Simulation summary

lone Ta adatom at a square-microfaceted A step on Cu(111)
functional: r2SCAN+rVV10
remark: the adatom is metastable, as it's lower once it enters or rearranges the surface; functionals disagree on its spin
distance to the nearest Cu atom at the step's foot: 2.47 angstrom
Bader charge at the step's foot: 0.81 e
magnitude of the Hirshfeld-partitioned spin moment at the step foot: 1.23 Bohr magnetons

a-In-Si-Zn-O (In:Si:Zn = 3:1:2) containing an H_i defect, site average
functional: DFT-HSE06
remark: a learned potential made the glass; probably too shallow; leaves out levels buried in the valence band, so may be too shallow
position of the filled H Kohn–Sham state relative to the CBM at charge -1: -2.06 eV

clean Ru(10-10), ordered monolayer of the amine C12H27N (R-NH2 → RNH2*, R = dodecyl), 4.36 × 10¹⁴ molecules/cm², 1 per cell
functional: BEEF-vdW on rev-vdW-DF2 geometries
remark: this kind of calculation missed its lab check; such changes were mostly too negative
WF shift vs. uncoated substrate: -2.80 eV

clean Ta(110), C atom (in C2H5Ga; bonded to 2 H, C and Ga) of reacted GaEt3 (split into C2H5Ga (on Ta), C2H5 (on Ta), C2H4 (on Ta) and H (on Ta)), adsorbed at an areal density of 0.81/nm²
functional: r2SCAN ΔSCF on r2SCAN+rVV10 geometries
remark: not checked against measurements; other products may be lower
initial-state part of the C 1s shift (relative to C bonded to 2 H, C and Ga in gaseous GaEt3, after adding the adsorbate-free surface's work function): 1.26 eV

[Ce(C4H4O6)(OH)(H2O)4]⁺(aq), dodecahedral, singlet, ligand bound by 1 alcohol OH and 2 carboxyl O, protonated at alcohol O and coordinated alcohol O; ligand, in any protonation state: L-tartrate
functional: ωB97M-V/SMD//B3LYP-D4 with no outer waters
Ce IAO atomic charge: 1.39 e
q_IAO(L-tartrate): -1.02 e
IAO charge per coordinated H2O (avg.): 0.20 e
IAO fragment charge of the hydroxido ligand: -0.20 e
IAO partial charge of the most positively charged hydrogen atom: 0.436 e

NbSi2 (niobium disilicide) (P6222, No. 180), freestanding 0.43-nm-thick (10-11)-oriented thin film, 11-layer slab, Si-terminated on both sides, outermost Si–Si interlayer spacing 0.67 Å before relaxation
functional: RPBE on rescaled r2SCAN geometries
remark: the relaxation wasn't fully converged; functionals differ widely on its moments
maximum magnetic moment per atomic site: 0.44 Bohr magnetons
lowest signed atom-resolved magnetic moment (positive along the largest moment): -0.01 Bohr magnetons
net total of the atom-resolved magnetic moments (11-atom cell): 0.60 Bohr magnetons

planar-constrained hexagonal h-ZnO doped with Y on 12.5% of cation sites and charge-balanced by 6.25% cation vacancies, relaxed lattice parameters and positions (zero stress), one Zn39Y6O48 SQS, no configurational averaging
functional: HSE06 on r2SCAN+rVV10 geometries
remark: not checked against measurements
ΔE relative to wurtzite: 132.3 meV per formula unit

gas-phase dissociative ionization e⁻ + SbH(tBu)2 → SbH(tBu) + tBu⁺ + 2 e⁻
functional: PBE0-D3(BJ)//ωB97X-D3(BJ)
remark: not checked against measurements
minimum energy thermochemically required for the reaction at 0 K: 8.64 eV

H at an interstitial site in amorphous In-W oxide (In:W = 5:1 at. ratio), sample average
functional: HSE06 + transition-state theory with r2SCAN prefactors
remark: a learned potential made the glass; the activation energy is too high, to judge by measurements on In-Ga-Zn oxides
log10 of the defect diffusion coefficient in cm²/s at 100 °C, with the Fermi level at the CBM and trapping at charge -1: -18.9
log10 of the defect diffusion coefficient in cm²/s at 200 °C, with the Fermi level at the CBM and trapping at charge -1: -15.2
log10 of the defect diffusion coefficient in cm²/s at 300 °C, with the Fermi level at the CBM and trapping at charge -1: -12.7
log10 of the defect diffusion coefficient in cm²/s at 400 °C, with the Fermi level at the CBM and trapping at charge -1: -11.0

adsorbed cyclo-CCCHCHCH on the (111) surface of platinum
functional: rev-vdW-DF2
remark: this method missed its lab check
formation energy referenced to gas-phase CH4 and H2: 6.30 eV

excess chlorine atom in a-Ru80P20, single cell, most stable site, Ru neighbors at 2.31, 2.34, 2.38, 2.47, 2.56, 2.79 Å, ZPE not included
functional: PBEsol on rescaled r2SCAN geometries
remark: not checked against measurements; a most stable site has a host atom moved to another place, and a lower one may have been missed; a learned potential made the glass
energy change per atom on dissolving from Cl2 gas into the most stable site: 1.37 eV

zinc-blende gallium phosphide (F-43m, No. 216), Hg(Ga) defect, total magnetic moment 1 μB for q = 0 and 0 μB for q = -1
functional: HISS
remark: from an extrapolated curve; such values missed their lab check
E_rel (q = 0, from the q = -1 geometry): 0.11 eV
Huang–Rhys factor in charge state 0, starting from the geometry of charge state -1: 7.6

In2O3 (indium oxide) (Ia-3, No. 206), Mn2O3-type (bixbyite) structure
functional: DFT-r2SCAN
lattice constant a: 10.159 angstrom
expt.: a = 10.117 Å (cubic bixbyite)

gaseous SrI, name: strontium monoiodide
functional: binary-encounter-Bethe (BEB) theory on G0W0 levels//ωB97X-D3(BJ)
remark: not checked against measurements
incident electron energy at maximum ionization cross section: 38 eV

diffusion of fluorine along the Σ3 (111)[1-10] symmetrical tilt grain boundary in face-centered cubic iridium
functional: DFT-PBEsol
remark: the same calculation in r2SCAN missed its lab check
ΔE for moving the solute from its most stable bulk Ir site to the segregation site (negative = downhill): -0.27 eV

uncovered monoclinic WO3(001), reaction MeOH → OMe* + H* (dissociative adsorption), A = 1.08 nm² per surface cell
functional: HSE06-D3(BJ)//r2SCAN+rVV10
remark: not checked against measurements
energy of adsorption before reaction, with negative values for bound states: -1.10 eV
ΔE_rxn from the separated reactants to the product: 0.18 eV
reaction energy at the most stable site found, from separated reactants to product: -0.19 eV

β-silicon nitride (P63/m, No. 176), Ag(Si) defect
functional: DD-RSH-CAM
remark: less sure for a partly filled d or f shell
(1+/0) charge transition level above the VBM: 1.01 eV

ZrO2 (zirconia) (P42/nmc, No. 137), cleavage along the (100) plane, tetragonal phase, slab split between planes separated by 1.80 Å, each face exposing both Zr and O
functional: PBEsol on rescaled r2SCAN geometries
remark: not checked against measurements
ideal work of separation W_sep to create two unrelaxed surfaces: 4.39 J/m2
ideal cleavage strength (rigid separation, estimated at the opening where the r2SCAN stress peaks): 32.6 GPa

Cl-Si(111) with one Si-Cl bond on each topmost Si atom, one impact of a neutral 25 eV Ar atom, normal incidence, aimed 0.1 Å from the highest Si atom, on a line passing 0.10 Å from an Cl 2.1 Å above the top and 0.10 Å from an Si at the top, slab at 0 K
functional: r2SCAN molecular dynamics
remark: one trajectory, not a mean
E_kin of the remaining atoms at the final time step (536 fs): 1.72 eV
potential energy change at the end of the simulation (536 fs): 8.50 eV
energy transferred to the surrounding solid, modelled by damping, over the full 536 fs trajectory: 13.48 eV

gaseous MgEt(OH), name: ethyl(hydroxo)magnesium
functional: G0W0@ωB97X-D3(BJ)//ωB97X-D3(BJ)
remark: not checked against measurements
vertical ionization energy from occupied level 2 (counted from the HOMO, degenerate levels as one): 10.8 eV
vertical ionization energy from occupied level 3 (counted from the HOMO, degenerate levels as one): 12.2 eV
vertical ionization energy from occupied level 4 (counted from the HOMO, degenerate levels as one): 12.5 eV
vertical ionization energy from occupied level 5 (counted from the HOMO, degenerate levels as one): 14.3 eV
vertical ionization energy from occupied level 6 (counted from the HOMO, degenerate levels as one): 14.8 eV
vertical ionization energy from occupied level 7 (counted from the HOMO, degenerate levels as one): 16.0 eV

NiAl (Pm-3m), dissolved Sb, rich limits set by the pure elements or spontaneous vacancies, ignoring other compounds
functional: optB86b-vdW on r2SCAN geometries
remark: the same calculation in r2SCAN missed its lab check; may not be converged with the cell's size; this route is in doubt
activation energy for Ni-vacancy-mediated diffusion at equilibrium under Ni-rich conditions, referenced to the most stable site: 6.10 eV
equilibrium E_a for Ni-vacancy-assisted diffusion from the ground-state site, Al-rich: 2.91 eV

clean W(110), Si atom (in C5H13O2Si; bonded to 2 O and C, and to W of the surface) of reacted Si(nPr)(OMe)3 (split into C5H13O2Si (on W) and CH3O (on W)), adsorbed at an areal density of 0.67/nm²
functional: PBEsol ΔSCF on r2SCAN+rVV10 geometries
remark: its lab check passed, but had no case like this; other products may be lower
Si 2p3/2 core-level binding energy (CLBE, Fermi-level reference, aligned to one measured peak): 100.84 eV

one S atom on a suspended h-BN monolayer with a N-centred tetravacancy (the N and its three nearest neighbours removed), at its lowest-energy site
functional: RPBE-D3(0) on r2SCAN+rVV10 geometries
remark: bonds of the sheet break open
net magnetic moment: 4 Bohr magnetons

InAl3P4 (P-43m, No. 215), Rh(Al) defect, chemically ordered alloy, elemental reservoirs (Δμ_i = 0 for all species)
functional: DFT-HSE06
remark: a hybrid suits this metal reservoir poorly; not checked against measurements
ΔH_f (E_F = E_VBM + E_g/2): 2.08 eV
defect charge state q (E_F at midgap): 0.00 e
defect formation energy at the valence band maximum (q = +2): 1.36 eV
defect formation energy at the valence band maximum (q = +1): 1.43 eV
defect formation energy at the valence band maximum (q = 0): 2.08 eV
defect formation energy at the valence band maximum (q = -1): 3.56 eV

Ga dangling bond (backed by three N) with Ge in place of the Ga near the interface of HfO2 on GaN(0001), Ga-face GaN(0001)/HfO2, interface no. 1, 0.7 Å on the GaN side
functional: DFT-HSE06
remark: one site in one model; this method missed its lab check
Fermi level position above the GaN VBM where the stable charge state changes between +2 and +1: 1.27 eV
Fermi level position above the GaN VBM where the stable charge state changes between +1 and 0: 1.68 eV

gas-phase addition MoO2Br2 + SiH3N(CH3)2 → MoO(N(CH3)2)(SiH3O)Br2
functional: ωB97X-D3(BJ)
Hirshfeld atomic charge q(Mo) in the product: 0.83 e
Hirshfeld atomic charge q(Si) in the product: 0.35 e

zinc-blende SiGe, P(Ge)-F(i) pair, an ordered alloy, charge 0, C3v symmetry, local vibrational mode: the 2nd highest of 5, 2-fold degenerate
functional: PBEsol at r2SCAN's lattice
harmonic mode frequency ω (64-site supercell, Brillouin zone sampled at one point): 427 cm-1

Co (cobalt) (P63/mmc, No. 194), (6-1-50)-oriented surface, unreconstructed stepped surface, (10-10) terraces with closely spaced top two planes, PBEsol minimum-energy edge termination with 7-fold coordinated Co as its least coordinated atom
functional: LDA on rescaled PBEsol geometries
remark: not checked against measurements
work function: 5.00 eV
expt.: Co (hcp, P63/mmc): work function 4.92 eV (He I UPS)

rock-salt magnesium oxide, Ga(Mg)-H(i) pair, lowest-energy configuration for each charge state
functional: DD-r2SCAN
remark: not checked against measurements
relaxation volume ΔV_rel of the 0 charge state: 11.2 Å^3
dE_f/dε for biaxial strain in the (001) plane, tension positive, q = 0: -177 meV/%
strain derivative of the defect formation energy for uniaxial stress along [110] (tensile strain positive), charge state 0, minimum over defect orientations: -111 meV/%
strain sensitivity of the defect formation energy under [110] uniaxial tensile stress, signed maximum over orientations (q = 0): -54 meV/%

AlP (F-43m) with Te on 3.12% of the P sites (7.6×10²⁰ cm⁻³), periodic array of neutral dopants, at the undoped r2SCAN lattice, no spin-orbit coupling
functional: DFT-r2SCAN
remark: not checked against measurements
v_doped/v_undoped (band velocity at the Fermi surface, supercell folding corrected): 1.02
unfolded spectral weight at the Fermi level: 90 %
tellurium admixture in the band at the Fermi energy: 2.9 %
contribution of the replaced host atom to the band at the Fermi surface before doping: 1.5 %

amorphous In-Ga-Zn oxide (In:Ga:Zn = 2:3:1), In atom (bonded to 4 O; 3.52 Å from the defect) at interstitial H (charge +1; as a hydroxyl; nearest metals Ga at 2.4 Å, Ga at 2.7 Å, Ga at 2.7 Å, Ga at 3.4 Å and In at 3.5 Å)
functional: LAK on r2SCAN geometries
remark: such values missed their lab check, which had only other elements; a learned potential made the glass
¹¹⁵In quadrupole coupling C_Q (eQV_zz/h): 188 MHz

amorphous 3:2:1 indium-gallium-zinc oxide, O atom (bonded to 1 In and 1 Ga; to 2 In and 1 Ga without the defect; 1.60 Å from the defect) at interstitial H (charge -1; as a hydroxyl; nearest metals Ga at 2.3 Å, Ga at 2.5 Å, In at 2.6 Å, In at 3.1 Å and In at 3.2 Å)
functional: LAK on r2SCAN geometries
remark: such values missed their lab check; a learned potential made the glass; metals trap two of the electrons, and in HSE06 such forms are almost never as stable as charge +1; includes a lasting rearrangement of the glass
¹⁷O quadrupolar coupling constant C_Q: 4.21 MHz